DFT results

LaFeO3 (Pm-3m) by DFT (LDA) → density of states within about 0.4 eV of the Fermi level 0.514 states/eV per atom, spin polarisation near the Fermi level -66.78 %, largest spin moment on one atom 2.102 μB [experiment: LaFeO3 (orthorhombic perovskite, Pnma): ordered moment 4.6 μB (for Fe)]
VSe2H, 2D sheet by PBEsol+DMFT → largest lasting moment of a d shell in the paramagnet 0.000 μB, largest instantaneous moment of a d shell 1.755 μB
CoFeAl4 (P4/mmm) by DFT (LDA) → density of states within about 0.4 eV of the Fermi level 0.440 states/eV per atom, spin polarisation near the Fermi level -5.91 %, largest spin moment on one atom 0.207 μB
MnSeTe, 2D sheet, two monolayers stacked with a 180° twist, selenium above selenium by mTASK → net moment 1.03 μB per atom
Nd2InTl (P4/mmm) by DFT-r2SCAN → density of states within about 0.4 eV of the Fermi level 1.271 states/eV per atom, spin polarisation near the Fermi level 54.28 %, largest spin moment on one atom 3.514 μB
LuScMn2Ru2Ge4 (C222) by DFT-r2SCAN → density 8.195 g/cm³, mean distance to the nearest neighbour 2.566 Å, lattice constant a 5.588 Å, lattice constant b 10.67 Å, lattice constant c 5.591 Å, mean distance from Ge to its 5 nearest neighbours 2.447 Å
Sc2C3N6 (C2/m) by HSE06+BSE → binding energy of the lowest direct exciton 0.670 eV, energy of the lowest bright exciton 2.616 eV, onset of strong absorption (10 per μm) 2.538 eV, reflectance at 589 nm 19.77 %, refractive index at 589 nm 2.601
W2Pd4CdAu (R-3m), superlattice with 2/2 periodicity by DFT-r2SCAN → density of states within about 0.4 eV of the Fermi level 0.710 states/eV per atom